First-principles data

Within HSE06@PBE, the (0001) surface of β-Ge3N4 [P63/m] (4.6 Å film) is found to have an ionization potential (IP) of 6.91 eV.

a M-yttrium orthoniobate(010) slab (16.4 Å thick layer) was studied in r²SCAN, where its ionization potential (IP) equals 7.41 eV.

A sheet of BiSc3Se2Te4 was studied in GGA-PBE (remark: doubtful), where its ionization potential (IP) equals 5.72 eV.

Within PBE+D3, an ordered Ga$_{0.2}$Al$_{0.8}$As(100) slab [Imm2] (6.0 Å thick layer) (remark: doubtful: the cell isn't fully relaxed) is found to have an ionization potential (IP) of 5.14 eV.

A sheet of gamma-indium(II) selenide (layer count 1) was studied in PBE+D3, where its ionization potential (IP) equals 6.00 eV.

Within GGA-PBEsol, a Hg$_{2}$AsI(11-20) slab [R3m] (4.5 Å thick layer) is found to have an ionization potential (IP) of 5.64 eV.

Within r²SCAN, the (11-20) surface of Mg$_{3}$P$_{2}$ (trimagnesium diphosphide) [P-3m1] (10.3 Å thick layer) is found to have an ionization potential (IP) of 4.53 eV.

a GaAlPSb(11-20) slab [P3m1] (16.4 Å thick layer) was studied in PBEsol+D3(BJ), where its ionization potential (IP) equals 4.60 eV.

Within GGA-PBE, a cubic zinc(II) selenide(110) slab (8.0 Å thick layer) is found to have an ionization potential (IP) of 5.73 eV. In experiments on it, the ionisation energy is 6.82 eV ((110) face).

Within r²SCAN+D3(BJ), a sheet of 2H β-gallium(II) selenide (layer count 1) is found to have an ionization potential (IP) of 6.15 eV. In experiments on GaSe (P-6m2), the ionisation energy is 5.4 eV (ultraviolet photoemission in ultrahigh vacuum).

Within r²SCAN+D3(BJ), a sheet of rhombohedral tungsten disulphide (2 ML) (remark: doubtful) is found to have an ionization potential (IP) of 5.45 eV. In the lab, WS2 (R3m) shows an ionisation energy of 5.74 eV (film, 1 layer).

an InAl$_{2}$Sb$_{3}$(11-20) slab [P3m1] (4.5 Å thick layer) was studied in AM05, where its ionization potential (IP) equals 4.88 eV.

Within LDA, a 2H-gallium(III) arsenide(10-10) slab (3.4 Å thick layer) is found to have an ionization potential (IP) of 5.49 eV. In the lab, GaAs (F-43m) shows an ionisation energy of 5.56 eV.

Within GGA-PBE, a HfSnO$_{4}$(100) slab [C2/m] (15.8 Å thick layer) is found to have an ionization potential (IP) of 5.97 eV.

Within GGA-PBE, a NaNCO(11-20) slab [R3m] (6.9 Å thick layer) is found to have an ionization potential (IP) of 6.17 eV.

The (11-20) surface of LiNbO2 [P63/mmc] (7.2 Å film) was studied in r²SCAN, where its ionization potential (IP) equals 3.02 eV.

Pb substituting for Ga in a sheet of AlGaTe2 (20% Pb) was studied in r²SCAN+rVV10 (remark: doubtful), where its ionization potential (IP) equals 4.58 eV.

A sheet of In3AlGa2S3Se3 [Cm] (1 layer) was studied in PBE0@PBE (remark: doubtful), where its ionization potential (IP) equals 6.52 eV.

Fe substituting for Mo in a sheet of MoS2 (25% Fe) was studied in rSCAN, where its ionization potential (IP) equals 5.36 eV.

The (11-20) surface of Ga2AlAs3 [P3m1] (10.0 Å film) was studied in r²SCAN, where its ionization potential (IP) equals 5.32 eV.

Within HSE06@PBE, a sheet of 1T-tin(IV) selenide [P-3m1] (5 ML) is found to have an ionization potential (IP) of 6.24 eV.

The (100) surface of Li$_{2}$GeO$_{3}$ (lithium metagermanate) [Cmc2$_{1}$] (9.7 Å thick layer) was studied in GGA-PBEsol, where its ionization potential (IP) equals 6.12 eV.

A (100) film of ordered GaAs$_{0.4}$Sb$_{0.6}$ (thickness ≈ 8 Å, indexed as {110} in the underlying cubic cell) was studied in LDA, where its ionization potential (IP) equals 4.89 eV.

Within AM05, a CdZn$_{2}$S$_{2}$Se(100) slab [Imm2] (5.9 Å thick layer) is found to have an ionization potential (IP) of 5.76 eV.